Simulation summary

* ZrW2 (Fd-3m), +2.25% biaxial strain in the (001) plane, other dimensions held: PBE mean density of states in a window of roughly ±0.2 eV centred on E_F 0.480 states/eV per atom, E(ε) − E(0) 25.93 meV atom⁻¹, average in-plane stress (tensile positive) 9.692 GPa
* dicobalt silicide (P-62m): MACE-MPA-0 (machine-learned potential) volume per atom 11 Å^3/atom [experiment: Co2Si (Pnma): volume = 10.89 Å³/atom (diffraction)]
* SiO2 (P6422), -0.5% uniaxial strain along [11-20]: non-SCC DFTB (tight binding) volume per atom 13 Å^3/atom [experiment: unstrained SiO2 (P6222): volume = 13.23 Å³/atom (diffraction)]
* TaNbN2 (P-6m2), +3.6% biaxial strain in the (10-10) plane: PBEsol length of lattice vector c 5.730 Å, density 11.46 g/cm3, average nearest-neighbor distance ⟨d_NN⟩ 2.203 Å, minimum first-shell coordination distance d_min of Ta 2.202 Å, longest Ta–X distance (X = first-shell neighbor) 2.248 Å, lattice strain Δd/d_0 of the (10-10) planes -2.180 %